DFT (r2SCAN) gives Sr7Cu44As23 (Fm-3m, cubic) a volume of 15.6 Å³ per atom. In experiments on it, the volume is 15.87 Å³/atom (295 K, diffraction).

hybrid DFT (HSE06) predicts that InGaSeS2 (Cmc21) has a volume of 25.6 Å³ per atom.

DFT (r2SCAN) predicts that CuCdGaS3 (I-42d, tetragonal) has a volume of 20.7 Å³ per atom.

DFT (PBEsol) predicts that BaW31 (Fm-3m, cubic) has a volume of 15.9 Å³ per atom.

r2SCAN+rVV10 gives Ni7GeC32O32 (R3, rhombohedral) (spin-unpolarized) a volume of 16.1 Å³ per atom.

DFT (r2SCAN) predicts that Ca8Y7Bi8AlSe32 (Cm, monoclinic) has a volume of 28.8 Å³ per atom.

DFT (r2SCAN) gives Th2Si3 (Imm2, orthorhombic) a volume of 23.5 Å³ per atom.

HSE06+D3 gives ZnSiSb2 (I-42d, tetragonal) a volume of 26.3 Å³ per atom.

DFT (r2SCAN) gives Mg2Co3O8 (R-3m, rhombohedral) a volume of 9.7 Å³ per atom.

r2SCAN+rVV10 predicts that In7VAs8S32 (I-4, tetragonal) has a volume of 25.1 Å³ per atom.

DFT (r2SCAN) predicts that Th2NiRu (P21/m, monoclinic) has a volume of 22.1 Å³ per atom.

DFT (r2SCAN) predicts that Sc2Ni6Ge (C2/m, monoclinic) has a volume of 13.2 Å³ per atom.

rev-vdW-DF2 predicts that TbSeBr (Pmmn, orthorhombic) has a volume of 30.8 Å³ per atom.

hybrid DFT (HSE06) gives ordered Ba0.2Sr0.8O (R-3m, rhombohedral) a volume of 17.9 Å³ per atom.

HSE06+D3 predicts that Zr3Te2S4 (P3m1, trigonal) has a volume of 23.6 Å³ per atom.

r2SCANh predicts that Sr15In16SnO40 (P1, triclinic) has a volume of 15.6 Å³ per atom.